Task: estimate the DFT (PBEsol) result for CaAg2Ge2 (I4/mmm) ([110] axis strained uniaxially by +2%).
Answer: atomic volume 20 A^3/atom
As measured, unstrained CaAg2Ge2 (I4/mmm) has a volume of 20.49 Å³/atom (diffraction).

Q: What does rVV10 give for ZrMo2O8 (P-3m1)?
A: The atomic volume is 16 A^3/atom.
In experiments on ZrMo2O8 (C2/c), the volume is 13.00 Å³/atom (diffraction).

Task: estimate the DFT (PBEsol) result for YAgSe2 (C2).
Answer: electron effective mass m* 0.47 m0

Q: What does DFT (r2SCAN) give for PbCd4S3Se2 (C2/m)?
A: The theoretical E_gap is 0.7 eV.